First-principles data

zinc-blende HgSe (F-43m) was studied in GGA-PBE, where its V/N equals 31 Å3/atom. Experiment gives HgSe (F-43m) a volume of 28.15 Å³/atom (diffraction).

Within GFN1-xTB (tight binding), tetragonal B2AsN (P-4m2, #115) is found to have an incompressibility of 219 GPa.

Within GGA-PBEsol, Ge_{P} (site 3 of 3) in trigonal Ga4Al2P3As3 (P3m1, #156) (site fraction 1/9) is found to have a ΔE_sub of 1.6 eV.

Within SevenNet-l3i5+D3(BJ) (machine-learned potential), trigonal GdY2N3 (P-3m1, #164) is found to have a V/N of 15 Å3/atom.